Calculated properties

r2SCAN+rVV10 run on Ta3Rh5 in Cmmm, #65 finished: heat of formation = -0.56 eV per atom
DFT-PBEsol run on tetragonal BaO2 in I4/mmm, #139, +1.5% [110] uniaxial strain finished: volume per atom = 16.2 Å³/atom; vs measured: unstrained BaO2 (I4/mmm): volume 16.33 Å³/atom (diffraction)